Simulation summary

formula, symmetry, system, experimental value, method, result
Ga3AlPAs3, R3m, -, -, AK13, computed minimum direct energy gap 1.822 eV
CsCl-type RuV, -, -, volume = 13.37 Å³/atom (diffraction), DFT-r2SCAN, volume 13.4 Å^3/atom
AlPt2MgSr, "I-4m2, tetragonal", fixed CaMgPt2Al cell, -, DFT-r2SCAN, density of electronic states g(E) within roughly 0.2 eV on either side of the Fermi level 0.369 states/eV per atom
GaZn2Ca3, "P4/mmm, tetragonal", "+1% equibiaxial strain in (100), other strain components zero", -, DFT-PBEsol, density of electronic states g(E) within roughly 0.2 eV on either side of the Fermi level 0.534 states/eV per atom; E_strained − E_unstrained 1.254 meV per atom; average of the two in-plane principal stresses (tension taken as positive) 0.872 GPa